Calculated properties

Within r2SCAN meta-GGA, Ti2Ga2Al (Cmc2_1, orthorhombic) is found to have a volume of 16 Å³/atom.
Within r2SCAN meta-GGA, Np2H2SeS (P-3m1, trigonal) is found to have a zz component of the H electric-field-gradient tensor in its principal axis system of -0.48 ×10²¹ V/m², a hydrogen electric field gradient (EFG) asymmetry parameter of 0.00, a H NQCC (absolute value) of 0.033 MHz, a frequency of the uppermost H NQR line of 0.025 MHz, a zz component of the Se electric-field-gradient tensor in its principal axis system of 4.38 ×10²¹ V/m² and a selenium electric field gradient (EFG) asymmetry parameter of 0.00.
Y8Pt3PTe4 (R-3m, rhombohedral) was studied in r²SCAN+rVV10, where its DOS at E_F with SOC equals 0.59 per eV per atom.
Within r²SCAN+rVV10, C15H17N3OS (P-1, triclinic) is found to have a calculated bandgap of 2.7 eV.
Within r²SCAN+rVV10 shifted to the HSE06 gap, SbAsTeSe2 (R3m, rhombohedral) is found to have a calculated optical absorption onset relative to E_g of 0.33 eV, a threshold energy for direct absorption of 10 per micrometer of 1.15 eV, an α_direct at λ = 589 nm of 66 per μm and an ideal PCE at 0.5 μm absorber thickness (direct transitions only) of 12.0 %.
Within r2SCAN meta-GGA, VNi5 (Cmmm) is found to have a local magnetic moment on V of -0.08 Bohr magnetons.
ZnGa3Al (P-1) was studied in r2SCAN meta-GGA, where its modulus of rigidity equals 20.6 GPa, its Young's modulus of elasticity equals 55.9 GPa, its Poisson's ratio ν equals 0.36, its calculated density equals 5.83 g/cm³, its bulk modulus of elasticity equals 61.8 GPa and its universal anisotropy index A^U equals 1.4.
MgGaAlF6 (P312, trigonal) was studied in r2SCAN meta-GGA, where its bulk modulus divided by modulus of rigidity equals 2.71, its longitudinal elastic wave velocity (v_l) equals 4.69 km s⁻¹, its transverse sound velocity equals 2.33 km s⁻¹, its mean sound speed equals 2.62 km s⁻¹, its T_Debye equals 322 K and its glass limit of κ_lat equals 0.89 W/m-K.
Within r2SCAN meta-GGA, CaY3 (R-3m, rhombohedral) is found to have a nearest-neighbour spacing d(Y–Y) of 3.60 Å and a nearest-neighbour spacing d(Ca–Ca) of 3.68 Å.
CeAl4 (I4/mmm, tetragonal) was studied in r2SCAN meta-GGA, where its dip position in the reflection spectrum equals 650 nm and its reflectance R(λ_dip) equals 56 %.
cubic calcium metatantalate was studied in r2SCAN meta-GGA, where its DOS effective mass m_d* of the conduction band equals 2.2 m_e, its conduction-band effective DOS at 300 K equals 7.9e+19 cm^-3, its energy offset of the second conduction band from the first equals 0.00 eV, its m_h* equals 4.3 m_e, its hole DOS effective mass equals 8.0 m_e and its N_V (300 K) equals 5.7e+20 cm^-3.
Within r2SCAN meta-GGA, La2Co3PdAs4 (P-4m2) is found to have a ΔH_f of -0.8 eV/atom.
Within r²SCAN+rVV10, Na2Ca3Br8 (C2/m, monoclinic) is found to have a calculated smallest valence-to-conduction band separation at the same k-point of 5.24 eV.
Hf3IrN (Cmcm, orthorhombic) was studied in r2SCAN meta-GGA, where its DOS at E_F equals 0.38 per eV per atom.
Tl2HgGeSe4 (I-42m, tetragonal) was studied in r²SCAN+rVV10, where its calculated bandgap equals 0.9 eV. Experiment gives Tl2HgGeSe4 (I-42m) a band gap of 1.28 eV (tetragonal I-42m, 300 K, optical absorption).
Co9Se8 (Fm-3m) was studied in HSE06 hybrid DFT, where its calculated bandgap equals 0.2 eV.